Calculated properties

Crystal & Symmetry & System & lab value & Theory & Remark & Result \\
\hline
Zr7TiN8 & P4/mmm & neutral Zr vacancy (site 1 of 3), 32-atom cell, from the pure elements & - & HSE06 & doubtful: it includes the strain energy of another functional's geometry & defect formation energy 3.33 eV \\
Heusler AlNbRu$_{2}$ & - & Zr$_{\mathrm{Nb}}$, 1 in every 8 substituted & - & r2SCAN & - & lattice constant a 6.168 Å; mean distance from the doped site to its 8 nearest neighbours 2.710 Å; change in volume per atom 0.652 % \\
BrO$_{2}$U & Cmcm, orthorhombic & atomically thin sheet, 2-layer slab & - & TASK & - & net moment 0.25 μB per atom \\
BaUSi2O8 & Cmcm & neutral O vacancy (site 3 of 5), 24-atom cell & - & DD-r2SCANH & - & theoretical gap between filled and empty levels 2.960 eV; net spin moment of the cell 2 μB \\
AlN$_{4}$Sc$_{2}$Y & R-3m, rhombohedral & V$_{\mathrm{Al}}$[0], 32-atom supercell & - & ωB97X & doubtful: the moment doesn't fit the electron count, so bands are partly filled on this k-mesh & theoretical widest gap near the Fermi level 0.887 eV; theoretical gap between filled and empty levels 0.000 eV; net spin moment of the cell 1.75 μB; largest spin moment on one atom 0.283 μB \\
bct Sn & I4/mmm, tetragonal & (001) facet, slab thickness = 11.8 Å & Sn (I41/amd): work function 4.4 eV (clean surface in vacuum) & MGGAC & - & work function 4.54 eV \\
orthorhombic GeMgN$_{2}$ & Pna2$_{1}$, orthorhombic & Ti$_{\mathrm{Ge}}$, 1 in every 8 substituted & GeMgN2 (Pna21): band gap 4.28 eV (film, optical transmittance) & HSE06 & - & theoretical widest gap near the Fermi level 4.411 eV; theoretical gap between filled and empty levels 4.411 eV \\
CHf$_{8}$N$_{5}$ & P1, triclinic & - & - & HSE06 & doubtful: the cells may differ in a second way, such as a distortion that only some of them made, so their differences needn't come from the stated change & density of states within about 0.4 eV of the Fermi level 0.362 states/eV per atom \\
perovskite ErMnO$_{3}$ & - & - & ErMnO3 (P63cm): optical gap 1.35 eV (powder, absorption edge) & HSE12s & - & theoretical band gap 0.95 eV \\
Si$_{10}$VW$_{4}$ & Fmmm, orthorhombic & - & - & r2SCAN & - & lattice constant a 4.519 Å; lattice constant b 7.798 Å; lattice constant c 22.57 Å \\
SrGaBi & Pnma & - & - & r2SCAN & - & theoretical band gap 0.00 eV \\
Sc4PtCu2Al & R-3m & Ni substituting for Cu, 1 in 8 & - & HSEsol & - & density of states within about 0.4 eV of the Fermi level 0.491 states/eV per atom \\
CuLaS$_{2}$ & P3m1, trigonal & (11-20) facet, slab thickness = 10.1 Å & - & LDA & - & ionization potential 4.19 eV \\
TiPd2 & I4/mmm & (001) surface, 8.6 Å film & - & r2SCAN & - & mean distance to the nearest neighbour 2.663 Å; distance between the film's outermost nuclei 7.050 Å; shortest distance between two atoms 2.641 Å \\
Be$_{2}$Te$_{3}$Zn & Cc, monoclinic & (010) facet, slab thickness = 12.2 Å & - & HISS+SOC & doubtful: it includes the strain energy of another functional's geometry & surface energy 0.39 J/m² \\
AlPt$_{9}$Sn$_{2}$ & P4/mmm, tetragonal & V$_{\mathrm{Sn}}$[0], supercell size: 24 atoms, reference: pure elements & - & OFR2 & doubtful: it includes the strain energy of another functional's geometry & defect formation energy 2.81 eV \\
AsCrPd & P-62m, hexagonal & (10-10) facet, slab thickness = 16.8 Å & - & PET-OMat-S (machine-learned potential) & - & surface energy 0.89 J/m² \\
HfTaTe$_{6}$Zr & Cm, monoclinic & - & - & r2SCAN+D3(BJ) & - & volume 29.4 Å³ per atom \\
PtSi$_{2}$Zr$_{2}$ & P4/mbm, tetragonal & (100) facet, slab thickness = 12.7 Å & - & HSE06 & - & theoretical band gap 0.00 eV \\
PbSnS2 & C2/m & neutral Sn vacancy (site 3 of 3), 48-atom cell, from the pure elements & - & optB88-vdW & doubtful: it includes the strain energy of another functional's geometry & defect formation energy 1.33 eV \\
AcNa$_{2}$SbTe$_{4}$ & P2/m, monoclinic & Bi$_{\mathrm{Te}}$ (next to 2 Ac, 3 Na and 1 Sb), 1 in every 16 substituted & - & r2SCAN+D3(BJ)-ATM & - & substitution energy 2.36 eV \\
FeIr$_{2}$W & I4/mmm, tetragonal & - & - & PET-OMat-S (machine-learned potential) & - & shear modulus (Hill average) 145.4 GPa; Young's modulus (Hill average) 354.4 GPa; elastic constant C11 301.9 GPa; elastic constant C12 110.2 GPa; elastic constant C13 179.5 GPa; elastic constant C33 413.3 GPa \\
MoNb$_{4}$W$_{5}$ & P4/mmm, tetragonal & (101) facet, slab thickness = 12.5 Å & - & PBEsol & - & density of states within about 0.2 eV of the Fermi level 0.839 states/eV per atom \\
rocksalt NSc & - & La$_{\mathrm{Sc}}$, 1 in every 16 substituted & undoped NSc (Fm-3m): band gap 0.9 eV & HSE06 & - & theoretical widest gap near the Fermi level 0.913 eV; theoretical gap between filled and empty levels 0.913 eV \\